Computed values

[r2SCAN+rVV10] Sr8Sb4SeS (space group I-4): volume = 33.2 Å³/atom
[r2SCAN+rVV10] AgInGeSe4 (space group I-4): volume = 25.9 Å³/atom
[DFT-r2SCAN] BiBr3 (space group R-3c): volume = 34.6 Å³/atom; vs experiment: BiBr3 (C2/m): volume 36.37 Å³/atom (diffraction)
[DFT-r2SCAN] Mn2NSe (space group Cmcm): volume = 16.6 Å³/atom
[r2SCAN+rVV10] K3LiFeH6 (space group R-3c): volume = 13.1 Å³/atom
[DFT-r2SCAN] ScZrNbMoC4 (space group P3m1): volume = 11.6 Å³/atom
[DFT-r2SCAN] Ba6Sn2NBr (space group P21/c): volume = 39.5 Å³/atom
[r2SCAN+rVV10] Li2BaSiTe4 (space group I-42m): volume = 31.2 Å³/atom
[DFT-r2SCAN] AgAuGaAlTe4 (space group I-4): volume = 30.4 Å³/atom
[r2SCANh] LiTaO3 (space group Pnma): volume = 10.1 Å³/atom; vs experiment: LiTaO3 (R3c): volume 10.56 Å³/atom (diffraction)
[DFT-HSE06] 4H-ZnS (space group P6_3mc): volume = 20.0 Å³/atom; vs experiment: volume 19.81 Å³/atom (4-layer polytype, diffraction)
[DFT-r2SCAN] V4C7S8 (space group P-3): volume = 15.5 Å³/atom
[DFT-r2SCAN] Rb3Y2ScSe3S3 (space group C2/m): volume = 28.0 Å³/atom
[DFT-r2SCAN] MnFeCoSi (space group P4_2/mmc): volume = 10.8 Å³/atom
[r2SCAN+rVV10] As2Se3 (space group P2_1): volume = 27.2 Å³/atom; vs experiment: As2Se3 (P21/c): volume 25.93 Å³/atom (diffraction)
[r2SCAN+rVV10] W4B4Se11S (space group P-3m1): volume = 18.7 Å³/atom
[r2SCAN+rVV10] Al3NbO6 (space group P63/mmc): volume = 9.5 Å³/atom
[DFT-r2SCAN] NaZn9Si2 (space group I4_1/amd): volume = 15.9 Å³/atom
[rev-vdW-DF2] HfSe5 (space group Pmmn): volume = 26.9 Å³/atom
[DFT-r2SCAN] Re4Os2Ir (space group Cmcm): volume = 14.4 Å³/atom
[DFT-r2SCAN] Mg2BeB2C (space group P-6m2): volume = 9.6 Å³/atom
[r2SCAN+rVV10] HgCd3Se4 (space group P-4m2): volume = 28.5 Å³/atom
[DFT-r2SCAN] HfTi3O8 (space group P-1): volume = 10.2 Å³/atom
[DFT-r2SCAN] ZnBiSb (space group P41212): volume = 33.2 Å³/atom